r²SCAN+rVV10 with HSE06 band edges gives the tetragonal AlInAs2 (001) [zincblende (100)]/cubic PbS (100) interface (remark: this method missed its lab check) a ΔE_v (film relative to the substrate) of -0.12 eV and a ΔE_c (film relative to the substrate) of 0.98 eV.
r²SCAN with spin–orbit coupling predicts that MoFePt6 (P4/mmm) has a Mo orbital moment for magnetization along the b axis of 0.015 Bohr magnetons, a Fe orbital moment for magnetization along the b axis of 0.078 Bohr magnetons, an orbital magnetic moment of molybdenum with spins along the a axis of 0.008 Bohr magnetons and an orbital magnetic moment of iron with spins along the a axis of 0.063 Bohr magnetons.
r²SCAN with spin–orbit coupling gives FePtPaO6 (P-31c, No. 163) a magnetocrystalline anisotropy coefficient of -0.24 MJ/m³ and an E_MAE of -0.16 meV per magnetic atom.
r²SCAN+U gives ferrous orthosilicate (R-3, No. 148) (for T = 600 K) a percentage share of four-phonon interactions in the scattering of heat-conducting phonons of 8 and a tunnelling contribution as a percentage of thermal conductivity of 16.
r²SCAN with HSE06 band edges gives a tin-on-bismuth substitution in monoclinic bismuth scandate (growth conditions most conducive to defect formation) a formation energy in the +1 charge state with the Fermi level at the valence band maximum of -0.56 eV.
r²SCAN with HSE06 band edges predicts that the germanium self-interstitial in α-PbO2-type germania (growth conditions most conducive to defect formation) (remark: further charges may be stable) has an energy of defect formation with the Fermi level at the gap centre of 1.55 eV.
r²SCAN predicts that Ta4NbRh (Cmmm, No. 65) has a hyperbolic window width of 0.00 eV.
r²SCAN+rVV10 gives LiTeI4 (Cccm, No. 66) a T_lum (film thickness 10 nm) of 56 %.
r²SCAN predicts that amorphous Ti58Ni36Y6 (remark: a learned potential made the glass; the density missed its lab check) has a mean coordination by solid-angle shells of 12.227 and a mean bond length by solid-angle shells of 2.791 Å.
HSE06 with spin–orbit coupling gives mobile electrons in olivine-type Mg2SiS4 a maximum S²σ/τ at 300 K of 6.0 ×10¹⁰ W/(m K² s).
r²SCAN+U gives EuRe2O8 (P-3m1, No. 164) a Curie point T_c of 0.50 K, a magnetic transition temperature from mean-field theory (MFT) of 0.65 K, a Curie–Weiss temperature of 0.65 K, a spin-wave bandwidth of 0.074 meV, a spin-wave exchange stiffness D of 0.31 meV Å² and a micromagnetic exchange stiffness of 0.00 pJ/m.
r²SCAN+rVV10 with HSE06 band edges predicts that a manganese-on-molybdenum substitution in molybdenum sulfide selenide (P-6m2, No. 187) (1d position, fractional coordinates 1/3, 2/3, 0.5, growth conditions that best promote this defect) has a formation energy in the +1 charge state with the Fermi level at the valence band maximum of 1.10 eV.
r²SCAN+rVV10 with HSE06 band edges gives an iron-on-tellurium substitution in Bi6TeO12 (R-3, No. 148) (growth conditions most conducive to defect formation) (remark: further charges may be stable) an energy of defect formation with the Fermi level at the gap centre of 1.08 eV.
r²SCAN predicts that the 193Ir Mössbauer resonance in TaCoIrPt (Pmmm, No. 47) has a quadrupole splitting ΔE_Q of Ir of 0.78 mm/s, an Ir-site V_zz of 4.93 ×10²¹ V/m² and an electric field gradient asymmetry η at the iridium nucleus of 0.44.
r²SCAN gives the 197Au Mössbauer resonance in La3AuGe2 (Pnma, No. 62) a quadrupole splitting ΔE_Q of Au of 4.01 mm/s, an Au-site V_zz of 37.7 ×10²¹ V/m² and an electric field gradient asymmetry η at the gold nucleus of 0.11.
r²SCAN predicts that Ba3BiHf2O9 (P-3m1) has a hole effective mass in the ab plane of 7.0 m₀ and an effective mass of holes in the c direction of 7.4 m₀.
r²SCAN with spin–orbit coupling gives Ti2CrCo (P4/mmm, No. 123) a magnetocrystalline anisotropy coefficient of 0.012 MJ/m³ and an E_MAE of 0.0020 meV per magnetic atom.
r²SCAN predicts that Cu4AuZn8 (I4/mmm) has an Au-site V_zz of -1.38 ×10²¹ V/m² and an electric field gradient asymmetry η at the gold nucleus of 0.00.
HSE06 with spin–orbit coupling predicts that holes in Ca2YBiO6 (R3) (remark: The holes are so heavy that they may hop rather than move in bands, which the calculation assumes) has a Seebeck coefficient at 600 K and a carrier concentration of 1e+18 cm⁻³ of 879 uV/K, a Seebeck coefficient at 600 K and a carrier concentration of 1e+19 cm⁻³ of 681 uV/K, a Seebeck coefficient at 600 K and a carrier concentration of 1e+20 cm⁻³ of 482 uV/K and a Seebeck coefficient at 600 K and a carrier concentration of 1e+21 cm⁻³ of 284 uV/K.
r²SCAN gives TlVO2(SO4)·3H2O (P21) an rms displacement of H along the a axis at 298 K of 0.182 Å, an rms displacement of H along the b axis at 298 K of 0.188 Å, a root mean square atomic displacement (H, ∥ c, 298 K) of 0.185 Å, an rms displacement of S along the a axis at 298 K of 0.081 Å, an rms displacement of S along the b axis at 298 K of 0.107 Å and a root mean square atomic displacement (S, ∥ c, 298 K) of 0.106 Å.
revPBE predicts that body-centered cubic rubidium (remark: from a calculation that gave no moduli) has a C11 of 2.7 GPa, a C12 of 2.3 GPa, a C13 of 2.3 GPa, a C33 of 2.7 GPa, a C44 of 1.8 GPa and a C66 of 1.8 GPa. When Rb (Im-3m) is measured, the C11 is 3.42 GPa (6 K), the C12 is 2.44 GPa (single crystal, 298 K) and the C44 is 1.71 GPa (cubic, single crystal, 170 K).
r²SCAN predicts that BaCa3Pd (Pm-3m, No. 221) has a Ca-site V_zz of -4.57 ×10²¹ V/m², a Ca quadrupolar coupling constant C_Q (absolute value) of 4.51 MHz and a highest NQR transition frequency for Ca of 0.967 MHz.
r²SCAN gives La2RhIr (P21/m, No. 11) an Ir-site V_zz of 18.8 ×10²¹ V/m², an electric field gradient asymmetry η at the iridium nucleus of 0.58, an Ir quadrupolar coupling constant C_Q (absolute value) of 371 MHz and a highest NQR transition frequency for Ir of 196 MHz.
r²SCAN gives LaNiCuSn2 (P4/nmm, No. 129) a stiffness coefficient c44 of 23.5 GPa.
r²SCAN predicts that CaLa2Y (R-3m, No. 166) has a La quadrupolar coupling constant C_Q (absolute value) of 10.9 MHz, a highest NQR transition frequency for La of 2.34 MHz, an Y-site V_zz of 2.36 ×10²¹ V/m² and an electric field gradient asymmetry η at the yttrium nucleus of 0.02.
r²SCAN with spin–orbit coupling predicts that Ti2Ni3Rh3 (Pmmm) has a Ti orbital moment for magnetization along the b axis of -0.004 Bohr magnetons.
r²SCAN predicts that In4CrCl7 (C2/m) has a Curie point T_c of 79 K, a magnetic transition temperature from mean-field theory (MFT) of 352 K, a Curie–Weiss temperature of 352 K and a spin-wave bandwidth of 112 meV.
r²SCAN with spin–orbit coupling predicts that FeRuRh2 (P4/mmm, No. 123) has a magnetocrystalline anisotropy coefficient of -2.13 MJ/m³ and an E_MAE of -0.71 meV per magnetic atom.
r²SCAN with spin–orbit coupling predicts that holes in Ba2UO2(PO4)2 (P-1) (remark: The holes are so heavy that they may hop rather than move in bands, which the calculation assumes) has a maximum S²σ/τ at 900 K of 1.4 ×10¹⁰ W/(m K² s).
r²SCAN with spin–orbit coupling gives p-type conduction in D024 ZrPt3 (remark: The undoped crystal's own electrons and holes change the coefficient by 10 μV/K or more up to 10²⁰ per cm³ at 300 K, up to 10²¹ at 600 K and up to 10²¹ at 900 K, and the second set's often at heavier doping and lower temperature too. Those values, of which some even have their sign reversed, hang on the overlap, and on giving electrons and holes the same relaxation time) a Seebeck coefficient at 900 K and a carrier concentration of 1e+18 cm⁻³ of 2 uV/K and a Seebeck coefficient at 900 K and a carrier concentration of 1e+19 cm⁻³ of 2 uV/K.
HSE06 with spin–orbit coupling gives mobile electrons in K2AgVS4 (Fddd, No. 70) a Seebeck coefficient at 600 K and a carrier concentration of 1e+18 cm⁻³ of -780 uV/K, a Seebeck coefficient at 600 K and a carrier concentration of 1e+19 cm⁻³ of -582 uV/K, a Seebeck coefficient at 600 K and a carrier concentration of 1e+20 cm⁻³ of -383 uV/K and a Seebeck coefficient at 600 K and a carrier concentration of 1e+21 cm⁻³ of -183 uV/K.
r²SCAN with HSE06 band edges predicts that a manganese-on-germanium substitution in In2GeS4 (Pnma, No. 62) (growth conditions most conducive to defect formation) has a formation energy in the 0 charge state with the Fermi level at the valence band maximum of 0.66 eV.